Formula	Space group	System	Theory	Result	experiment
orthorhombic Co3Zn3As2	Pmm2	-	MACE-MPA-0 (machine-learned potential)	average volume per atom 14 Å³/atom	-
M'-YTaO4	P2/c	+2% uniaxial strain along [010]	HSE06@PBE	computed Eg^dir 6.334 eV	unstrained YTaO4 (C2/c): band gap 5.0 eV (transmittance)